Calculated properties

rock salt LiCl in Fm3̄m, -1% [111] uniaxial strain; DFT-PBE; volume 17.1 Å³/atom [experimental value: unstrained LiCl (Fm-3m): volume = 17.00 Å³/atom (diffraction)]
Li2HfN2 in P-3m1; HSE06@PBE; computed band gap 3.04 eV
trigonal Ag6 Au5 Sb3 in P3m1; DFT-PBEsol; volume 18.8 Å³/atom
tetragonal Al1 Cd1 In1 Te4 in I4̄; LDA (VWN); computed band gap 1.18 eV